| formula | symmetry | system | method | theoretical band-gap energy [eV] | experiment |
|---|---|---|---|---|---|
| tetragonal CuSrSeF | P4/nmm | - | HSE | 2.42 | CuSrSeF (P4/nmm): optical gap = 2.8 eV (at an unstated temperature, by optical transmission, on a film) |
| LaOs2Al2B | P4/mmm | - | r²SCAN | 0.00 | - |
| tetragonal BeLuF5 | P4/n | - | HSE | 9.82 | - |
| tetragonal InCuGeS4 | I-4 | - | r2SCAN+rVV10 | 1.49 | - |
| tetragonal ZrPd2Te2 | I-42d | - | HSE | 0.63 | - |
| tetragonal In4CsSbAs | I-4m2 | no spin | r²SCAN | 0.00 | - |
| TaSbO4 | Pna21 | start: r²SCAN | GW (G0W0@r2SCAN) | 4.70 | band gap = 3.7 eV (powder, diffuse reflectance) |
| orthorhombic Nb2CaO4 | Pbcm | - | HSE | 2.14 | - |
| trigonal ScBr3 | P-31m | - | HSE | 4.22 | ScBr3 (R-3): optical gap = 3.5 eV (p to d band edge, approximate, optical absorption) |
| trigonal Ca2SrCl6 | P-31m | - | r2SCAN+rVV10 | 6.15 | - |
| monoclinic In4Mg5Li6Cl20 | C2/m | - | HSE | 4.11 | - |
| hexagonal CuMn2Li4As3 | P6_3/mmc | - | HSE | 0.79 | - |